| crystal | symmetry | case | observed | functional | calculated Eg [eV] |
|---|---|---|---|---|---|
| YCu3Te3 | R-3, #148 | - | YCu3Te3 (trigonal, P-3): band gap = 0.72 eV (thermal gap from conductivity) | hybrid DFT (HSE06) | 1.2 |
| Zr7P4O8 | P-1, #2 | uniaxial [010] strain of +0.5% | - | HSE06@PBE | 1.4 |
| Sn2Ge2SSe3 | Pm, #6 | uniaxial [100] strain of +1.2% | - | PBEsol0 | 1.7 |
| AgCuAu2 | P4/mmm, #123 | - | - | PBE+D3 | 0.0 |
| ordered In0.2Ga0.8As | I-4, #82 | - | In0.2Ga0.8As (alloy, F-43m): band gap = 1.13 eV (film, 300 K, direct, epitaxial single crystal on (100) GaAs, n = 1e17 to 1e18 cm-3, electroreflectance) | GW (G₀W₀@PBE) | 1.0 |
| delafossite AgAlO2 | R-3m, #166 | - | optical gap = 3.6 eV (powder, diffuse reflectance) | DFT-LDA | 1.4 |
| YPb3 | Pm-3m, #221 | pressure: 10 GPa | YPb3 (L1_2, Pm-3m) at ambient pressure: band gap = 0 eV (a metal, no gap) | DFT (PBEsol) | 0.0 |
| TaSbO5 | Pm, #6 | pressure: 6 GPa | - | DFT (PBE) | 1.5 |
| tetragonal BiOBr | - | ε_biax = +1.6% in the (001) plane | unstrained BiOBr (P4/nmm): band gap = 2.77 eV | HSE06@PBE | 2.9 |
| BeCdZnSe3 | P3m1, #156 | - | - | AM05 | 1.1 |
| Nb2Cd3Sb4 | P-43m | - | - | MS2 | 0.0 |
| HfSe2 | - | sheet | - | HSEsol | 1.3 |
| Ru5Co | P-3m1, #164 | ε_biax = +3% in the (0001) plane | - | WC | 0.0 |
| SrCeAlO4 | I4mm | - | - | mBJ | 0.8 |
| Ti4C3N | Pm-3m | +3% uniaxial strain along [001] | - | DFT (PBEsol) | 0.0 |
| YAl2N3 | P2_1/m, #11 | in the YSc2N3 lattice | - | DFT (PBEsol) | 2.0 |
| MgZnO2 | Cm | +1% uniaxial strain along [100] | MgZnO2 (alloy, P63mc): band gap = 4.5 eV (film) | DFT (PBE) | 1.9 |
| NaOH | Pbcm | - | - | PBE0@PBE | 6.0 |
| pilsenite (Bi4Te3) | R-3m | +1.5% biaxial strain in the (0001) plane | - | DFT (PBE) | 0.0 |
| WSeS | - | sheet | - | r2SCAN+rVV10 | 1.8 |
| MgPbO3 | R3c, #161 | pressure: 5 GPa | - | DFT-LDA | 1.2 |
| MgCdSSe | P3m1, #156 | ε_biax = -1.2% in the (10-10) plane | - | r2SCAN+D3(BJ) | 1.9 |
| BaCaRu2O6 | Imm2, #44 | - | - | hybrid DFT (HSE06) | 0.0 |
| hcp Cd | - | - | band gap = 0 eV (a metal, no gap) | PBEsol+SOC | 0.0 |